Calculated properties

α-trizinc divanadate; HSE06; calculated smallest direct band-gap energy Eg,dir: 4.41 eV [lab value: band gap = 2.96 eV (powder, UV-vis absorption edge with integrating sphere)]